formula; symmetry; case; functional; remark; result; measured
Ac2SbO2; Cmce; -; HSE06 hybrid DFT; -; calculated band gap 1.0 eV; -
BaAg2Cl4; I422; -; r2SCAN meta-GGA; -; volume 27 Å³/atom; -
rhombohedral AcAgO2; R-3m; -; r2SCAN meta-GGA; -; volume 21 Å³/atom; -
tetragonal Hf2Te; P4/nmm; -; r2SCAN meta-GGA; -; "density 10.56 g/cm³; energy above competing phases 14 meV/atom; cohesive energy 5.57 eV/atom; states at Fermi level 0.56 per eV per atom"; -
B2 ScAg; Pm-3m; -; DFT (PBE); -; magnetic moment 0.0 μB/atom; -
K2NiF4-type Sr2CoO4; -; neutral O-site vacancy (VO), O-rich limit; r²SCAN+U; -; formation energy 1.2 eV; -
orthorhombic Zn3SbI3; Amm2; -; r²SCAN+D4; -; volume 33 Å³/atom; -
rhombohedral ordered Na0.5Li0.5TaO3; R3; -; r2SCAN meta-GGA; -; "density 7.17 g/cm³; energy above competing phases 20 meV/atom; cohesive energy 6.44 eV/atom"; -
system of composition CHCl2I; -; -; r²SCAN-D4; -; "lattice energy 51.8 kJ/mol; molar volume 71.6 cm³/mol; density 2.94 g/cm³"; -
B2 HfOs; -; -; r2SCAN meta-GGA; -; volume 17 Å³/atom; volume 16.99 Å³/atom (diffraction)
BiSCl; P21/m; -; r²SCAN+rVV10; -; "density 5.78 g/cm³; energy above competing phases 13 meV/atom; cohesive energy 3.13 eV/atom"; BiSCl (Pnma): density 6.04 g/cm³ (298 K, X-ray)
KSn2F5; P3; -; r²SCAN+rVV10; -; "hole self-trapping energy 1.34 eV; depth of the self-trapped hole's level 2.77 eV"; -
KYSiS4; P21; -; r2SCAN meta-GGA; -; volume 25 Å³/atom; -
Ni3Zn/Co/Ni(111) (ε = +2%, T = 300 °C); -; -; RPBE; -; "lowest exchange energy with the second layer 0.18 eV; CO adsorption energy -1.45 eV"; -
ZrOs (B2) phase at Os richness 0.3; -; -; PBE surface energies in the Wulff construction; -; share of {100} facets 10.3 %; -
SiC: 4H-SiC with 2 C added and 1 Si removed, structure bf0540; -; -; r2SCAN meta-GGA; -; energy from the start -1.05 eV; -
PrSmThAl4; Pmmn; -; r2SCAN meta-GGA; 4f moments left out; magnetic moment 0.1 μB/atom; -
GaP–GaAs alloy (20% GaAs) doped with Be to 10^19.2 cm⁻³, grown at 725 °C, anion share 0 and a hydrogen partial pressure of 10^−1.5 bar, with a post-growth anneal at 375 °C; -; -; VASP (PBEsol with hybrid band edges); -; "log10 of the holes per cm³ 18.58; log10 of the compensating charge per cm³ 18.66; log10 of the solubility per cm³ 18.71; supersaturation 0.0781 eV"; -
tetragonal SrOsO5; P4/nmm; -; r²SCAN+rVV10; -; calculated least direct gap 1.57 eV; -
monoclinic LiLa2NbO6; P2_1/c; -; DD-r²SCANH with spin-orbit coupling; -; calculated band gap 5.9 eV; -
orthorhombic KCaRu4P4; Cmmm; -; r2SCAN meta-GGA; -; magnetic moment 0.0 μB/atom; -
AlGaP2 on Si at +1% strain, cation first; -; -; our DFT code (r²SCAN); positive if it keeps its carrier in the second material; "valence band offset 1.15 eV; conduction band offset 0.0845 eV"; -
orthorhombic Th2Rh2Pb; Immm; -; r2SCAN meta-GGA; -; magnetic moment 0.0 μB/atom; -
Ba3WN4; Pbca; -; the study of doping limits (r²SCAN, against HSE06's band edges); -; "n-type doping limit below the conduction-band bottom -0.49 eV; p-type doping limit above the valence-band top 0.93 eV; higher doping limit 0.93 eV"; -
fourfold vacancy beside Ti and Y in HfO2 at Δμ(O) = −3 eV; -; -; our DFT code (r²SCAN, Freysoldt); -; "depth of the first electron 1.77 eV; relaxation energy of the first electron 1.01 eV; correlation energy U 0.522 eV"; -
+1.5%-strained H2N–Si–Si–NH2 dimer configuration; -; -; DFT (PBE); -; "strain and crowding energy 0.13 eV per dimer; ionisation energy 3.49 eV"; -
orthorhombic HfPd; Cmcm; -; r2SCAN meta-GGA; -; "density 12.80 g/cm³; energy above competing phases -8 meV/atom; cohesive energy 5.92 eV/atom; states at Fermi level 0.57 per eV per atom"; -
inverse perovskite LiSrH3; Pm-3m; -; HSE06 hybrid DFT; -; calculated least direct gap 3.95 eV; -
tetragonal actinium oxide iodide; P4/nmm; -; r²SCAN+D4; -; "density 7.37 g/cm³; energy above competing phases -183 meV/atom"; -
half-Heusler HoAuPb; -; -; r2SCAN meta-GGA; 4f moments left out; magnetic moment 0.0 μB/atom; -
Cd ZIF with Cl at position 2 and N at 4 and 5; -; -; PBE perturbation theory with r²SCAN-D4 force constants; -; static permittivity 2.11; -
SmNbO4; C2/c; -; r2SCAN meta-GGA; 4f levels left out; calculated least direct gap 4.28 eV; band gap 4.95 eV (monoclinic fergusonite, powder, UV-vis diffuse reflectance)